Q: What does PBE0-1/3 give for CsVS2O8 (#147) (remark: doubtful)?
A: The calculated largest eigenvalue gap in the neighborhood of the Fermi level is 5.325 eV.

Task: estimate the DSH result for an iron substitutional on magnesium in MgAl2O4 (magnesium aluminium oxide) (#141) (substitution level 1/4).
Answer: calculated largest eigenvalue gap in the neighborhood of the Fermi level 5.994 eV, calculated highest occupied to lowest unoccupied eigenvalue gap 5.994 eV, net spin magnetization integrated over the cell 4 Bohr magnetons and largest on-site spin moment 3.735 Bohr magnetons

Task: estimate the r2SCAN+D3(BJ) result for Rb2CdSn (Cmcm).
Answer: calculated largest eigenvalue gap in the neighborhood of the Fermi level 0.325 eV and calculated highest occupied to lowest unoccupied eigenvalue gap 0.325 eV

Task: estimate the mBJ result for Li4HF3 (#221).
Answer: calculated largest eigenvalue gap in the neighborhood of the Fermi level 10.80 eV and calculated highest occupied to lowest unoccupied eigenvalue gap 10.80 eV

Task: estimate the HSE06 result for Rb3IrO4 (#139).
Answer: calculated largest eigenvalue gap in the neighborhood of the Fermi level 1.898 eV, calculated highest occupied to lowest unoccupied eigenvalue gap 1.573 eV and largest on-site spin moment 0.806 Bohr magnetons

Q: What does r2SCANh give for MgSc6SnN8 (#111)?
A: The calculated largest eigenvalue gap in the neighborhood of the Fermi level is 2.937 eV and the calculated highest occupied to lowest unoccupied eigenvalue gap is 2.937 eV.

Q: What does HSE06 give for a neutral H vacancy (2-fold site) in KH3Cu2Se2O10 (C2/m) (36-atom cell) (remark: doubtful)?
A: The calculated largest eigenvalue gap in the neighborhood of the Fermi level is 2.841 eV and the net spin magnetization integrated over the cell is 3 Bohr magnetons.

Q: What does B3PW91 give for Zr2TiS6 (#164)?
A: The calculated largest eigenvalue gap in the neighborhood of the Fermi level is 1.555 eV and the calculated highest occupied to lowest unoccupied eigenvalue gap is 1.555 eV.

Task: estimate the r2SCAN result for a neutral Cd vacancy (next to 1 S and 3 Se) in Cd5SSe4 (I-4) (30-atom cell) (remark: doubtful: the moment doesn't fit the electron count, so bands are partly filled on this k-mesh).
Answer: calculated largest eigenvalue gap in the neighborhood of the Fermi level 1.167 eV and calculated highest occupied to lowest unoccupied eigenvalue gap 0.000 eV

Task: estimate the HSE06+D3(BJ) result for a fluorine substitutional on oxygen in BaP2O4H4 (#68) (substitution level 1/16) (remark: doubtful).
Answer: calculated largest eigenvalue gap in the neighborhood of the Fermi level 2.788 eV

Task: estimate the evGW0@PBEsol result for Ag4TiSe4 (#121).
Answer: calculated largest eigenvalue gap in the neighborhood of the Fermi level 1.608 eV and calculated highest occupied to lowest unoccupied eigenvalue gap 1.608 eV

Task: estimate the mBEEF result for a nitrogen substitutional on carbon (site 1 of 4) in SnSi7C8 (#5) (substitution level 1/24).
Answer: calculated largest eigenvalue gap in the neighborhood of the Fermi level 1.836 eV and calculated highest occupied to lowest unoccupied eigenvalue gap 0.000 eV

Task: estimate the HSE06 result for neutral lithium on the zinc site in Li4ZnN2 (#166) (supercell of 28 atoms) (remark: doubtful: the moment doesn't fit the electron count, so bands are partly filled on this k-mesh).
Answer: calculated largest eigenvalue gap in the neighborhood of the Fermi level 1.804 eV, calculated highest occupied to lowest unoccupied eigenvalue gap 0.000 eV, net spin magnetization integrated over the cell 0.750 Bohr magnetons and largest on-site spin moment 0.187 Bohr magnetons

Q: What does HSE06 give for MgGa2Se2Te2 (#1)?
A: The calculated largest eigenvalue gap in the neighborhood of the Fermi level is 2.421 eV and the calculated highest occupied to lowest unoccupied eigenvalue gap is 2.421 eV.

Q: What does PBE0 give for SrBiAsO5 (#2)?
A: The calculated largest eigenvalue gap in the neighborhood of the Fermi level is 5.310 eV and the calculated highest occupied to lowest unoccupied eigenvalue gap is 5.310 eV.

Q: What does HSE06 give for a tellurium substitutional on selenium (site 1 of 2) in Cu3PS2Se2 (#31) (substitution level 1/8)?
A: The calculated largest eigenvalue gap in the neighborhood of the Fermi level is 1.413 eV and the calculated highest occupied to lowest unoccupied eigenvalue gap is 1.413 eV.

Q: What does PBEsol give for a rhenium substitutional on tungsten in WO3 (tungstia) (#113) (substitution level 1/8)?
A: The calculated largest eigenvalue gap in the neighborhood of the Fermi level is 0.578 eV and the calculated highest occupied to lowest unoccupied eigenvalue gap is 0.000 eV.
Experimentally, undoped WO3 (γ, monoclinic I) has a band gap of 2.6 eV (298 K).

Q: What does HSE06 give for a zinc substitutional on gallium (next to 1 In, 2 S and 1 Se) in a sheet of In3Ga3SSe5 (substitution level 1/9)?
A: The calculated largest eigenvalue gap in the neighborhood of the Fermi level is 1.404 eV, the calculated highest occupied to lowest unoccupied eigenvalue gap is 0.860 eV, the net spin magnetization integrated over the cell is 1 Bohr magnetons and the largest on-site spin moment is 0.203 Bohr magnetons.

Task: estimate the r2SCAN+D3(BJ)-ATM result for a bismuth substitutional on germanium in Mg2GeO4 (magnesium orthogermanate) (#74) (12.5% Bi substitution).
Answer: calculated largest eigenvalue gap in the neighborhood of the Fermi level 1.700 eV and calculated highest occupied to lowest unoccupied eigenvalue gap 0.314 eV
Measurements on Mg2GeO4 (spinel, Fd-3m) find an optical gap of 5.1 eV (film, spectroscopic ellipsometry).

Q: What does HSE06 give for a tin substitutional on yttrium in M'-yttrium orthotantalate (#13) (substitution level 1/4) (remark: doubtful: the run may have ended in a false, metastable or unconverged electronic or spin state)?
A: The calculated largest eigenvalue gap in the neighborhood of the Fermi level is 3.055 eV and the calculated highest occupied to lowest unoccupied eigenvalue gap is 0.000 eV.
Experiment gives YTaO4 (P2/c) an optical gap of 5.1 eV (at an unstated temperature, from absorption and luminescence, on a powder).

Task: estimate the HSE06 result for Hg2Zn3Se4Te (#160).
Answer: calculated largest eigenvalue gap in the neighborhood of the Fermi level 0.651 eV and calculated highest occupied to lowest unoccupied eigenvalue gap 0.651 eV

Q: What does WC give for Si substituting for As (site 2 of 3) in Ga2AlAs3 (C2) (1 in 24)?
A: The calculated largest eigenvalue gap in the neighborhood of the Fermi level is 0.914 eV and the calculated highest occupied to lowest unoccupied eigenvalue gap is 0.000 eV.

Task: estimate the GW (G0W0@r2SCAN) result for eulytine (bismuth orthosilicate).
Answer: calculated largest eigenvalue gap in the neighborhood of the Fermi level 5.736 eV and calculated highest occupied to lowest unoccupied eigenvalue gap 5.736 eV
In experiments on it, the optical gap is 4.35 eV (single crystal, transmission cut-off wavelength).

Task: estimate the HISS+SOC result for SnGe2Si5 (#38).
Answer: calculated largest eigenvalue gap in the neighborhood of the Fermi level 0.494 eV and calculated highest occupied to lowest unoccupied eigenvalue gap 0.494 eV

Q: What does r2SCAN+rVV10 give for WMoS2Te2 (#6)?
A: The calculated largest eigenvalue gap in the neighborhood of the Fermi level is 0.646 eV and the calculated highest occupied to lowest unoccupied eigenvalue gap is 0.646 eV.

Q: What does r2SCAN+D3(BJ) give for a silver substitutional on copper in stannite Cu2CdSnTe4 (substitution level 1/8)?
A: The calculated largest eigenvalue gap in the neighborhood of the Fermi level is 0.469 eV and the calculated highest occupied to lowest unoccupied eigenvalue gap is 0.145 eV.

Q: What does HSE06 give for a sulfur substitutional on chlorine (6-fold site) in Cs2ScCl5 (#123) (substitution level 1/20)?
A: The calculated largest eigenvalue gap in the neighborhood of the Fermi level is 3.192 eV, the calculated highest occupied to lowest unoccupied eigenvalue gap is 1.248 eV, the net spin magnetization integrated over the cell is 1 Bohr magnetons and the largest on-site spin moment is 0.499 Bohr magnetons.

Q: What does HSE06 give for NiCO5 (P1) (remark: doubtful: a missing or small moment may come from starting with too little spin, or none)?
A: The calculated largest eigenvalue gap in the neighborhood of the Fermi level is 2.479 eV and the calculated highest occupied to lowest unoccupied eigenvalue gap is 2.479 eV.

Task: estimate the rev-vdW-DF2 result for a tantalum substitutional on tungsten (site 3 of 4) in W4S3Se5 (#6) (12.5% Ta substitution).
Answer: calculated largest eigenvalue gap in the neighborhood of the Fermi level 0.720 eV and calculated highest occupied to lowest unoccupied eigenvalue gap 0.000 eV

Q: What does HSE06 give for a neutral strontium vacancy in Sr2UCu2S5 (#12) (supercell of 30 atoms)?
A: The calculated largest eigenvalue gap in the neighborhood of the Fermi level is 0.527 eV, the calculated highest occupied to lowest unoccupied eigenvalue gap is 0.527 eV, the net spin magnetization integrated over the cell is 4 Bohr magnetons and the largest on-site spin moment is 1.704 Bohr magnetons.

Task: estimate the LC-ωPBE result for Sn7Ge9 (P3m1).
Answer: calculated largest eigenvalue gap in the neighborhood of the Fermi level 0.299 eV and calculated highest occupied to lowest unoccupied eigenvalue gap 0.299 eV

Q: What does HISS give for HfSn3Se8 (#2)?
A: The calculated largest eigenvalue gap in the neighborhood of the Fermi level is 0.231 eV and the calculated highest occupied to lowest unoccupied eigenvalue gap is 0.231 eV.